Computed values

γ-MgH2 (Pbcn), +1.6% uniaxial strain along [010] / TM / theoretical E_gap: 3.97 eV
InZr2 (Cmcm), lattice fixed to that of Ti2In / PBEsol / theoretical E_gap: 0.00 eV
CuLuP2 (P4/nmm) / r2SCAN / theoretical E_gap: 0.00 eV
CuNiLaSi2 (P4/nmm), biaxial ε∥ = +1.5%, (001) plane / PBEsol / theoretical E_gap: 0.00 eV
K2NiCl5 (I4mm) / HISS / theoretical E_gap: 2.02 eV
HfTiMo2N2 (Pm), +2.25% shear strain between [001] and [010] / HSE06 / theoretical E_gap: 0.00 eV
AlCo2Ta2As (I-42d), lattice fixed to that of Ta2Co2AlSb / HSE06 / theoretical E_gap: 1.27 eV
Na2SiS3 (Cmc2_1), lattice fixed to that of Ag2SiS3 / DD-r2SCANH / theoretical E_gap: 5.13 eV
W2ZrNbC4 (P-1) / SCAN+rVV10 / theoretical E_gap: 0.00 eV
Pd3ZrSr2Sb4 (P-4m2) / HSE06 / theoretical E_gap: 0.00 eV
AsTlF6 (R-3) / ωB97X / theoretical E_gap: 6.90 eV
CoPd2ZrSi4 (Pm) / HSE06 / theoretical E_gap: 0.00 eV
CsTlCu2I4 (I222) / SCAN / theoretical E_gap: 2.77 eV
Bi2UO6 (P-3m1), biaxial ε∥ = +1%, (0001) plane / HSE06 / theoretical E_gap: 2.71 eV
AuZrPO5 (C2/c), on the lattice of AgZrPO5 / DD-RSH-CAM / theoretical E_gap: 4.75 eV
CdBa2P2 (Cmc2_1) / SCAN0 / theoretical E_gap: 2.14 eV
Cr5CsTe8 (C2/m), at p = 0.5 GPa / HSE06 / theoretical E_gap: 0.00 eV
Ti3NbO8 (Cmmm) / HSE06 / theoretical E_gap: 0.00 eV
CaTeO3 (P2_1/c) / HSE06 / theoretical E_gap: 4.77 eV
MnTe (F-43m), (111) biaxial strain, ε∥ = +1.5%, ε⊥ = 0 / PBEsol / theoretical E_gap: 0.00 eV; vs lab value: MnTe (zincblende, F-43m): band gap = 3.18 eV (film, 10 K)
POCl3 (Pmn2_1) / evGW@r2SCAN / theoretical E_gap: 9.63 eV
Mg2GeO4 (I4/mmm) / MS0 / theoretical E_gap: 3.29 eV; vs lab value: Mg2GeO4 (spinel, Fd-3m): optical gap = 5.1 eV (film, spectroscopic ellipsometry)
orthorhombic CuSrO2 / PBEsol+DMFT / theoretical E_gap: 1.50 eV; vs lab value: band gap = 1.42 eV (single crystal, 300 K, polarized absorption)
CS2 (Cmce) / HSE06+D3 / theoretical E_gap: 4.25 eV
Nb2Sn2PtS10 (P-3m1), at p = 2 GPa / rev-vdW-DF2 / theoretical E_gap: 0.00 eV
C14H6Br2O2 (P-1), at 8 GPa / GW (G0W0 from PBEsol) / theoretical E_gap: 2.07 eV
Cu6Ge (R-3m) / HSE06 / theoretical E_gap: 0.00 eV
Os2FeZrB2 (Cmmm), spiral magnetic structure, 120° turn angle / HSE06 / theoretical E_gap: 0.00 eV
SrBaO2 (P-6m2), +2% uniaxial deformation along [11-20], cell otherwise fixed / HSE06@PBE / theoretical E_gap: 4.27 eV
V2W2SSe7 (P3m1) / HSE06+D3(BJ) / theoretical E_gap: 0.00 eV
Ga2TeSe (P3m1) / rev-vdW-DF2 (remark: doubtful: the gap is so narrow that the bands may be crossed or inverted) / theoretical E_gap: 0.12 eV; vs lab value: GaTe0.5Se0.5 (alloy, monoclinic, C2/m): band gap = 1.8 eV (nanostructure, photoluminescence)
Hf4CN3 (C2/c), +4.5% shear strain between [010] and [100] / r2SCAN / theoretical E_gap: 0.00 eV